- bcc Fe in Im-3m: DFT-r2SCAN c12 155.9 GPa, c44 99.69 GPa, largest local magnetic moment (spin contribution) 2.693 Bohr magnetons, Hill-averaged Poisson ratio 0.336, longitudinal wave velocity of the polycrystalline aggregate 5.815 km s⁻¹, polycrystalline transverse sound velocity 2.888 km s⁻¹; vs experimental value: C12 = 141 GPa (α, single crystal), C44 = 118 GPa (single crystal, 300 K), ordered moment = 2.175 μB (α, for Fe, 300 K, spin moment), Poisson's ratio = 0.29 (α, bcc), longitudinal speed of sound = 5.85 km/s (293 K, isotropic solid), transverse speed of sound = 3.26 km/s
- Ni in Fm-3m, no. 225: DFT-r2SCAN c12 171.5 GPa, c44 148.1 GPa, largest local magnetic moment (spin contribution) 0.825 Bohr magnetons; vs experimental value: C12 = 147.3 GPa (cubic, single crystal, 298 K), C44 = 118.5 GPa (298 K), ordered moment = 0.6 μB (for Ni, reduced to saturation at 0 K)
- Co in Fm-3m, no. 225: DFT-PBE c12 170.7 GPa, c44 145.2 GPa, largest local magnetic moment (spin contribution) 1.714 Bohr magnetons, Hill-averaged Poisson ratio 0.291, longitudinal wave velocity of the polycrystalline aggregate 6.242 km s⁻¹, polycrystalline transverse sound velocity 3.387 km s⁻¹; vs experimental value: C12 = 160 GPa (298 K), C44 = 92 GPa (298 K), Poisson's ratio = 0.337 (β (fcc), 298 K); Co (P63/mmc): longitudinal speed of sound = 5.88 km/s (293 K), transverse speed of sound = 3000 m/s; Co (cubic close-packed (fcc), nanocrystalline, Fm-3m): ordered moment = 1.8 μB (film, 21.6 nm, for Co, 300 K, SQUID magnetometry)